DFT results

B6P2AsSb3 (P3m1), (10-10) plane strained biaxially by -0.8% / HISS / computed smallest direct gap: 1.517 eV / energy relative to the unstrained cell: 2.194 meV/atom / mean in-plane stress, positive in tension: -3.010 GPa
CdCaNaAs (F-43m) / HSE (remark: doubtful: the k-points may have missed a band edge, or a crossing of bands) / computed smallest direct gap: 0.212 eV
SiO2 (C2), -2.4% biaxial strain in the (010) plane, other dimensions held / HSE / computed smallest direct gap: 7.593 eV; vs experimental value: unstrained SiO2 (P42/mnm): optical gap = 8.75 eV (single crystal, 290 K, optical absorption threshold)
TlSrCsCl6 (P312) / evGW@r²SCAN / computed smallest direct gap: 6.091 eV
TiRb2Cl4Br2 (I4/m), with the lattice vectors of Rb2ZrCl4Br2 / r²SCAN / computed smallest direct gap: 2.202 eV
In2La2O2Se3S (Pmc21) / HISS / computed smallest direct gap: 2.578 eV / hole mass (harmonic mean over directions): 1.135 m_e
Al2Ga3PAs4 (R3m) / DD-r²SCANH / computed smallest direct gap: 2.050 eV
PbSrSe2 (P4/mmm) / HSEsol / computed smallest direct gap: 1.247 eV
PtRbO6Br (P312) / CAM-B3LYP / computed smallest direct gap: 6.151 eV
SnAlSe3 (P-31m), with the lattice vectors of InSnSe3 / HSE06+D3(BJ) / computed smallest direct gap: 1.363 eV
Cd2CaCs2Te4 (C2/m) / SOGGA11 / computed smallest direct gap: 2.324 eV
Cs3SO4F (P-43m) / GGA-PBEsol / computed smallest direct gap: 4.607 eV
ZnTe (zinc telluride) (P6422), ε_[1-100] = -2.4%, uniaxial / GW (G₀W₀@r²SCAN) / computed smallest direct gap: 1.598 eV; vs experimental value: unstrained ZnTe (F-43m): band gap = 2.3 eV (bulk)
ThCdLi2Te4 (P2/m) / HSE / computed smallest direct gap: 1.503 eV
AgCNSe (Pnnm), with the lattice vectors of AgCNS / mTASK / computed smallest direct gap: 3.514 eV
SeO2 (selenious anhydride) (P212121) / TPSS / computed smallest direct gap: 3.590 eV
Mg3Cd3S5Te (P3m1) / HSE / computed smallest direct gap: 1.069 eV
Na2ScF5 (Immm), at 6 GPa / GGA-PBEsol / computed smallest direct gap: 6.403 eV
scheelite-type barium tungsten oxide (I41/a), +2.4% shear deformation between [110] and [001] / HLE17 / computed smallest direct gap: 4.903 eV
Al3ScInN5 (R3m), [0001] axis strained by +2.4%, remaining dimensions unchanged / r²SCAN / computed smallest direct gap: 1.748 eV
CsRbZnS (F-43m) / WC / computed smallest direct gap: 1.892 eV
AgYSrSSe2 (Cmcm), with the lattice vectors of BaYAgSSe2 / r²SCAN / computed smallest direct gap: 2.209 eV
scheelite lutetium vanadate, (110) plane strained biaxially by -1% / HSE / computed smallest direct gap: 4.117 eV; vs experimental value: LuVO4 (I41/amd): optical gap = 3.76 eV (at an unstated temperature, by optical absorption, on a single crystal)
SrAl2O4 (P6322) / HSE / computed smallest direct gap: 5.360 eV; vs experimental value: SrAl2O4 (P21): optical gap = 6.5 eV (onset of fundamental absorption in VUV spectra)